LDA+U gives the (001) surface of Al2V2O7 [C2/c] (14.5 Å film) a highest spin magnetic moment among all atomic sites of 1.076 Bohr magnetons.
GGA-PBEsol predicts that a (11-20) film of MgZn2P2 (about 8 Å thick (on the ordered crystal's own axes), with Cd for the outermost Zn) has a nearest-neighbor distance averaged over all atoms of 2.490 Å, a vertical distance between the top and bottom atoms of 6.291 Å and a substituent–host nearest-neighbor distance in the film of 2.572 Å.
HSE gives a Ti₂Ru(010) slab [Cmcm] (13.2-Å-thick slab) a work function Φ of 4.29 eV.
GGA-PBEsol predicts that Hf substituting for V in A15 V3Pd [Pm-3n] (1 in 24) has a density of states within about 0.4 eV of the Fermi energy of 1.290 states/eV per atom.
rVV10 gives ZrTiTe₄ [P2/m] a unit-cell parameter a of 6.667 Å, a b lattice parameter of 3.928 Å and a c-axis lattice parameter of 6.805 Å. Measurements on ZrTiTe4 (P2/m) find c = 6.55 Å (X-ray diffraction, on the paper's own axes).
rSCAN gives Sn_Sb (site 1 of 3) in Al₆P₂AsSb₃ [P3m1] (1 of 12 replaced) (remark: doubtful: the moment doesn't fit the electron count, so bands are partly filled on this k-mesh) a total spin magnetic moment of the cell of 0.555 Bohr magnetons and a highest spin magnetic moment among all atomic sites of 0.169 Bohr magnetons.
HSE predicts that Sn2PbGeSeTe3 [Pm] has a calculated band gap of 0.50 eV.
r²SCAN predicts that a neutral Cu vacancy (12-fold site) in SrCu12 [C2/m] (26-atom cell, Cu-rich) has a defect formation enthalpy ΔH_f of 0.89 eV.
optB88-vdW predicts that Mg₃Nb₆O₁₁ [P3̄m1] has a calculated highest occupied to lowest unoccupied eigenvalue gap of 0.175 eV.
HSE predicts that a NaSnF₂Cl(001) slab [P2₁/m] (7.7-Å-thick slab) (remark: doubtful: it includes the strain energy of another functional's geometry) has a surface energy γ of 0.08 J m-2.
r²SCAN gives V_N⁰ (site 2 of 2) in Sr₃MnN₃ [Cmcm] (28-site supercell) a calculated highest occupied to lowest unoccupied eigenvalue gap of 0.160 eV.
r²SCAN gives V_Zn⁰ in chalcopyrite ZnGeSb₂ [I4̄2d] (supercell size: 32 atoms, reference: pure elements) a defect formation enthalpy ΔH_f of 1.52 eV.
PET-OMat-S (machine-learned potential) predicts that AgHg2AlSe4 [I-42m] (remark: without LO-TO splitting) has a highest Γ-point phonon frequency of 323 cm^-1.
DD-PBE0 gives Zr_Hf⁰ (site 3 of 3) in Hf₃ZrO₈ [Pm] (48-site supercell) a calculated largest gap near E_F of 4.919 eV and a calculated highest occupied to lowest unoccupied eigenvalue gap of 4.919 eV.
MACE-MPA-0 (machine-learned potential) gives Ta₅RhPt₄ [P4/mmm] a second-order elastic constant C44 of 124.8 GPa, a Voigt-Reuss-Hill Poisson ratio ν_VRH of 0.327, an isotropic aggregate V_P of 4.661 km/s, a transverse wave speed c_T in a polycrystalline solid of 2.361 km/s and a θ_D from the mean sound velocity of 310.8 K.
DD-RSH-CAM gives Sb_Si in BaCa₂MgSi₂O₈ [P3̄] (1 of 6 replaced) (remark: doubtful) a calculated largest gap near E_F of 3.835 eV.
GGA-PBEsol predicts that Ni_Ru in RuCoCuAl [F4̄3m] (1 of 8 replaced) (remark: doubtful) has a total spin magnetic moment of the cell of 10.97 Bohr magnetons.
GGA-PBEsol gives Ni_Ag⁰ in AgNi₂IO₆ [R3] (supercell size: 40 atoms, reference: pure elements) (remark: doubtful) a defect formation enthalpy ΔH_f of -1.00 eV.
HISS predicts that a LiOsF₆(101̄0) slab [R3̄] (4.6-Å-thick slab) has a magnetization M of 0.38 Bohr magnetons per atom.
GGA-PBEsol predicts that a Sn₅Se₆(010) slab [C2/m] (18.4-Å-thick slab) has a density of states within about 0.2 eV of the Fermi energy of 0.262 states/eV per atom.
N12 predicts that a Ti₄AlSiC₂(112̄0) slab [P6̄m2] (6.1-Å-thick slab) has a work function Φ of 2.81 eV.
r²SCAN predicts that PdPt₅Ge₃ [Amm2] (remark: doubtful: the cell and its end members may not have kept one structure) has a Pt₂Ge–Pd₂Ge mixing energy (P6̄2m endmembers as reference) of -22.56 meV per atom.
GGA-PBEsol gives Mg₃Ag₂Ga₉ [Immm] a bulk modulus B of 67 GPa.
GGA-PBEsol predicts that K₂AsOF₅ [I4mm] has an orientationally averaged electronic relative permittivity ε_r,∞ of 2.126, a long-wavelength index of refraction (isotropic average) of 1.458 and a double refraction (n_e − n_o) of 0.020.